Calculated properties

Crystal & Space group & System & observed & Method & Remark & Result \\
\hline
Ga$_{4}$Al$_{3}$P$_{4}$As$_{3}$ & R3m & - & - & DFT (r2SCAN) & - & a-axis length 3.925 angstrom; lattice constant c 67.34 angstrom; calculated density 3.929 g/cc; average nearest-neighbor distance 2.388 angstrom \\
GaAl2N3 & Immm & - & - & DFT (r2SCAN) & - & V/N 9 Å³ per atom \\
CaSnZnSb2 & Cmc21 & - & - & DFT-PBEsol & - & bulk modulus K 43 GPa \\
ordered PbSe$_{0.5}$S$_{0.5}$ & C2/m & - & PbSe0.5S0.5 (alloy, Fm-3m): band gap = 0.33 eV (300 K) & hybrid DFT (HSE06) & - & computed band gap 0.8 eV \\
2H-CuAlO$_{2}$ & P6$_{3}$/mmc & +1.6% biaxial strain in the (10-10) plane, other dimensions held & - & rigid-ion Morse (force field) & - & ΔE vs. the undeformed cell 8.611 meV/atom; ⟨σ$_{∥}$⟩ (tension positive) 8.302 GPa \\
ZrPbO$_{4}$ & I$\bar{4}$m2 & - & - & hybrid DFT (HSE06) & - & computed band gap 2.9 eV \\
BeCd$_{2}$Te$_{3}$ & P3m1 & -2.4% biaxial strain in the (0001) plane & - & evGW0@r2SCAN & - & computed band gap 2.0 eV \\
Nb$_{2}$V$_{3}$Fe & R$\bar{3}$m & +3% biaxial strain in the (0001) plane & - & SevenNet-l3i5 (machine-learned potential) & without LO-TO splitting & highest Γ-point phonon frequency 359 cm-1 \\